We ran PBEsol on Sb2InGaS6 (R3) and found that its formation energy is -0.39 eV per atom.

We ran PBEsol on Mo3WSe12 (P-1) and found that its bulk modulus is 62 GPa.

Measurements on BaSnS2 (P21/c) find a volume of 28.57 Å³/atom (diffraction). When BaSnS2 (Pm) is calculated with PBEsol, the cell volume per atom is 27.0 A^3/atom.

We ran r2SCAN on Mg4ZnCdO6 (C2/m) and found that its cell volume per atom is 10.1 A^3/atom.

We ran LDA (VWN) on Bi4Te4SeS (P2/m) and found that its theoretical band gap is 0.23 eV.

When LuSi2TaO8 (I-4m2) (in the LaSi2TaO8 lattice) is calculated with SG4, the theoretical band gap is 3.15 eV.

When Zr2S4Br3Cl (P1) is calculated with SevenNet-0+D3(BJ) (machine-learned potential) (remark: without LO-TO splitting), the ω_max(Γ) is 538 cm⁻¹.

When TlMn2AgTe4 (I-42m) is calculated with PBEsol, the bulk modulus is 41 GPa.